DFT results

| Compound | Functional | Atomic volume [Å³/atom] | measured |
|---|---|---|---|
| γ-TaNO | PBEsol | 13.4 | volume = 13.51 Å³/atom (diffraction) |